First-principles data

HSE06@PBE run on GaInSeTe in R3m, nanosheet, N = 2 layers (remark: doubtful) finished: ionization energy = 5.17 eV
PBE+D3(BJ) run on ClNZn2 in R3m, nanosheet, 1 monolayer finished: energy of cleavage = 0.34 J m⁻²
SCAN run on MgO6V2 in C2/m (remark: doubtful: it includes the strain energy of another functional's geometry) finished: formation energy per atom = -2.69 eV atom⁻¹; vs observed: formation enthalpy -2202 kJ/mol (298 K)
r2SCAN run on Y3Ni2PdAl3 in P-6 finished: formation energy per atom = -0.73 eV atom⁻¹
MACE-MPA-0 (machine-learned potential) run on BrCs2I (110) surface in P4/mmm, 6.2 Å slab finished: surface formation energy = 0.15 J m⁻²
PBEsol run on HfN6Ti3Zr2 (100) surface in C2/m, 4.7 Å slab finished: surface formation energy = 2.85 J m⁻²
PBE+D3(BJ) run on 2H-Br2La, nanosheet, 1 monolayer finished: electronic DOS in a window of about ±0.2 eV centered on the Fermi energy = 1.460 states/eV per atom
PBE run on C3Ta2V in I4/mmm finished: electronic DOS in a window of about ±0.2 eV centered on the Fermi energy = 0.393 states/eV per atom
PBEsol run on GeO8Si2Sn in Pmmm finished: transverse elastic wave velocity in the polycrystal = 4.978 km s⁻¹, θD from elastic constants = 781.2 K
PBE run on Ag3Pd, (100)-oriented film, ≈10 Å thick, Pd → Cd substitution at the outermost Pd sites finished: work function = 4.16 eV
PBE0 run on CdS4TeZn4 in Cm finished: calculated largest gap near EF = 1.655 eV, calculated energy separation between the highest filled and lowest empty states = 1.655 eV
PW91 run on Li5O5Sb in C2/m, neutral vacant Li site (VLi) (site 2 of 3), 33-site supercell finished: calculated largest gap near EF = 2.766 eV, calculated energy separation between the highest filled and lowest empty states = 0.000 eV
HSE06@PBE run on CsInTe3 (010) surface in P21/c, 6.6 Å slab finished: calculated lowest direct bandgap = 2.503 eV
rVV10 run on Mo2S2SeTe in P3m1, substitutional N on the Se site (NSe) (site 1 of 2), 1-in-6 replacement finished: energy of substitution = 1.14 eV
revPBE run on Al3As4Ga2Sb in Cm, substitutional Cd on the Ga site (CdGa) (site 1 of 2), 1-in-6 replacement finished: calculated largest gap near EF = 0.377 eV, calculated energy separation between the highest filled and lowest empty states = 0.000 eV
PBEsol run on InLi2Pd in F-43m, substitutional Pb on the In site (PbIn), 1-in-8 replacement finished: a-axis lattice constant = 6.322 Å, average distance from the dopant site to its 8 nearest neighbors = 2.765 Å, relative change in mean atomic volume = 0.794 %
PBEsol run on WGe2 in I4/mmm finished: volume = 14.9 Å³/atom
PET-MAD-S 1.6 (machine-learned potential) run on marcasite-type CuSe2, substitutional In on the Cu site (InCu), 1-in-8 replacement finished: energy of substitution = -0.74 eV
PW91 run on SnC2SiO8 in Imm2 finished: electron band mass = 0.39 m₀
r2SCAN run on B20 AlPt (001) surface, 9.7 Å slab finished: work function = 4.55 eV
PBEsol run on AlGa3O6 in R3, substitutional Zn on the Ga site (ZnGa) (site 1 of 3), 1-in-12 replacement finished: calculated largest gap near EF = 3.239 eV, calculated energy separation between the highest filled and lowest empty states = 0.000 eV; vs observed: Al0.5Ga1.5O3 (alloy, monoclinic beta, C2/m): band gap 5.15 eV (film, XPS energy loss onset)
LDA run on B4MgTi (11-20) surface in P6/mmm, 6.0 Å slab finished: surface formation energy = 3.74 J m⁻²
PBEsol run on GePdRuSi (100) surface in P21, 4.8 Å slab (remark: doubtful: the cells may differ in a second way, such as a distortion that only some of them made, so their differences needn't come from the stated change) finished: electronic DOS in a window of about ±0.2 eV centered on the Fermi energy = 0.368 states/eV per atom
PBEsol run on SnSi3O8 in C2 finished: bulk modulus B0 = 11 GPa